Calculated properties

Calculations on rhombohedral AlSbTeZn (space group R3m, #160) ([1-100] axis strained uniaxially by +2%) with DFT-PBEsol (remark: doubtful) yield a static permittivity of 12.7.
With DFT-r2SCAN, we obtain for cubic Cu3Nb (space group Pm-3m, #221) a volume of 13.6 Å³ per atom.
With DFT-r2SCAN, we obtain for tetragonal GaI4Na3 (space group I4/mmm, #139) a volume of 34.4 Å³ per atom.
With DFT-PBEsol, we obtain for ferroelectric lithium metatantalate ([0001] axis strained uniaxially by -3%) a volume of 10.4 Å³ per atom. Measurements on unstrained LiTaO3 (R3c) find a volume of 10.57 Å³/atom (293 K, diffraction).
With DFT-r2SCAN, we obtain for orthorhombic gallium(II) oxide (space group Immm, #71) an energy of formation of -1.72 eV per atom.
Calculations on tetragonal KLi2RbSe2 (space group P4mm, #99) (ε_biax = +3% in the (110) plane, all other strains zero) with DFT (LDA) yield an energy relative to the unstrained cell of 8.366 meV/atom and a mean in-plane stress, positive in tension of 1.740 GPa.
Calculations on orthorhombic HfN6Nb2Ti2Zr (space group Amm2, #38) with LAK yield a density of states within about 0.4 eV of the Fermi level of 0.396 states/eV per atom.
Calculations on LiAlTe2O8 (space group C2/m) with r2SCAN+D3(BJ) yield a static permittivity of 9.0.
With DFT-PBEsol, we obtain for monoclinic Ag2NiO4Pt (space group P2/m, #10) (+3% [010] uniaxial strain, lateral dimensions fixed) (remark: doubtful: the gap is so narrow that the bands may be crossed or inverted) a calculated band gap of 0.07 eV.
With DFT (LDA), we obtain for trigonal PtS3Se5V3 (space group P3m1, #156) a density of states within about 0.4 eV of the Fermi level of 0.629 states/eV per atom, a spin polarisation near the Fermi level of 40.38 % and a largest spin moment on one atom of 1.070 μB.
With PET-OMAD-S (machine-learned potential), we obtain for monoclinic Ba3GaPd3Si2Zn3 (space group Cm, #8) a transverse speed of sound in a polycrystal of 1.747 km/s and an elastic Debye temperature of 204.9 K.
Calculations on monoclinic As4MgSi2Zn (space group Pc, #7) with DFT-r2SCAN yield a mean distance from Mg to its 4 nearest neighbours of 2.591 Å and a mean distance from Zn to its 4 nearest neighbours of 2.479 Å.
With DFT-PBEsol, we obtain for orthorhombic TaTiW2 (space group Imm2, #44) a lowest optical phonon at the zone centre (negative if imaginary) of 130.4 cm⁻¹.
With DFT-PBEsol, we obtain for trigonal Sc3SeTe2 (space group P-3m1, #164) ([0001] axis strained uniaxially by -4.5%) (remark: without LO-TO splitting) a top optical phonon of 244 cm⁻¹.
With DFT-r2SCAN, we obtain for hexagonal aluminium diboride (space group P6/mmm, #191) an elastic constant C33 of 417.6 GPa, an elastic constant C44 of 46.91 GPa, a highest zone-centre vibration of the computed cell of 999.9 cm⁻¹ and a Poisson's ratio (Hill average) of 0.227.
Calculations on hexagonal InZnZr (space group P6_3/mmc, #194) with DFT-PBEsol yield a lowest optical phonon at the zone centre (negative if imaginary) of 57.09 cm⁻¹.
Calculations on ZnGa2SiP4 (space group I-42m) with DFT-PBEsol yield a lowest optical phonon at the zone centre (negative if imaginary) of 100.3 cm⁻¹.
Calculations on gamma''-NbNi3 ([001] axis strained uniaxially by +2%) with DFT (LDA) yield a density of states within about 0.2 eV of the Fermi level of 0.407 states/eV per atom, a mean Fermi velocity of 4.140 10⁵ m/s, an energy relative to the unstrained cell of 3.224 meV/atom and a uniaxial stress, positive in tension of 4.645 GPa.
With DFT-PBEsol, we obtain for rhombohedral GaGeSi6 (space group R3, #146) an energy of formation of 0.14 eV per atom.
With HLE16, we obtain for monoclinic Mg2Se3SiTe (space group Cm, #8) a hole mass (harmonic mean over directions) of 1.598 m_e.
With DFT-PBEsol, we obtain for orthorhombic AlTaZr4 (space group Amm2, #38) a transverse speed of sound in a polycrystal of 1.926 km/s and an elastic Debye temperature of 237.9 K.
With DFT-PBEsol, we obtain for tetragonal HfO8PbZr2 (space group I-42m, #121) (at a pressure of 10 GPa) a lowest optical phonon at the zone centre (negative if imaginary) of 72.63 cm⁻¹, a mean electronic relative permittivity of 6.019, a long-wavelength refractive index (mean over directions) of 2.453 and a birefringence (extraordinary less ordinary index) of -0.139.
With DFT-HSE06, we obtain for Ta2PdSb3 (space group P-4m2) an energy of formation of -0.23 eV per atom.
Calculations on monoclinic Au2Br3IK6 (space group C2, #5) with MS-B86bl yield a calculated smallest direct gap of 3.753 eV.